{"formula": "Ga5Al3As8", "sg": "P-4m2", "xc": "HSE06", "computed widest gap near the Fermi level [eV]": 1.812, "computed gap between filled and empty levels [eV]": 1.812}
{"formula": "M'-type yttrium tantalate", "case": "point defect Sc_Y, 1 in 4", "xc": "N12", "computed widest gap near the Fermi level [eV]": 4.048, "computed gap between filled and empty levels [eV]": 4.048, "measured": "YTaO4 (P2/c): optical gap 5.1 eV (at an unstated temperature, from absorption and luminescence, on a powder)"}
{"formula": "monoclinic potassium sodium indium bromide (K2NaInBr4)", "sg": "P2/m", "case": "neutral point defect V_Na, 32-atom cell", "xc": "r2SCAN", "computed widest gap near the Fermi level [eV]": 3.082, "computed gap between filled and empty levels [eV]": 0.000}
{"formula": "monoclinic Al11As9Ga3P6Zn", "sg": "Cm", "xc": "GAM", "computed widest gap near the Fermi level [eV]": 1.859, "computed gap between filled and empty levels [eV]": 0.000}
{"formula": "In2Ga2Al3P7", "sg": "R3m", "case": "neutral P vacancy (site 5 of 7), 42-atom cell", "xc": "HSE06", "computed widest gap near the Fermi level [eV]": 0.864, "computed gap between filled and empty levels [eV]": 0.000}
{"formula": "triclinic Pb7Se6Te", "sg": "P-1", "case": "neutral point defect V_Se (site 2 of 3), 28-atom cell", "xc": "HSE06", "computed widest gap near the Fermi level [eV]": 0.600, "computed gap between filled and empty levels [eV]": 0.600}
{"formula": "wurtzite-stannite Cu2HgGeS4", "sg": "Pmn21", "xc": "r²SCANh+SOC", "computed widest gap near the Fermi level [eV]": 1.066, "computed gap between filled and empty levels [eV]": 1.066, "measured": "band gap 1.6 eV (high-temperature orthorhombic)"}
{"formula": "monoclinic calcium manganese tantalum oxide (Ca2MnTaO6)", "sg": "P21/m", "case": "neutral point defect V_Ta, 40-atom cell", "xc": "r²SCAN50", "remark": "doubtful", "computed widest gap near the Fermi level [eV]": 3.862}
{"formula": "rhombohedral cadmium zinc telluride (Cd3Zn4Te7)", "sg": "R3m", "case": "point defect Ga_Zn (site 4 of 4), 8.33% Ga", "xc": "HSE06", "remark": "doubtful: the k-mesh, or the interpolation on it, may be too coarse", "computed widest gap near the Fermi level [eV]": 1.096}
{"formula": "Ga4Se3Te3", "sg": "Cm", "case": "neutral Se vacancy (site 2 of 3), 30-atom cell", "xc": "HSE06", "computed widest gap near the Fermi level [eV]": 1.656, "computed gap between filled and empty levels [eV]": 1.656}
{"formula": "MgCd3Sn2O6", "sg": "Pm", "case": "neutral Cd-on-Sn antisite (site 2 of 2), 24-atom cell", "xc": "BLYP+D3", "computed widest gap near the Fermi level [eV]": 0.610, "computed gap between filled and empty levels [eV]": 0.610}
{"formula": "trigonal zinc oxide", "sg": "P3m1", "case": "neutral point defect H_i, 30-atom cell", "xc": "HSE06", "computed widest gap near the Fermi level [eV]": 1.960, "computed gap between filled and empty levels [eV]": 0.000, "measured": "undoped ZnO (hexagonal): band gap 3.2 eV (300 K, direct)"}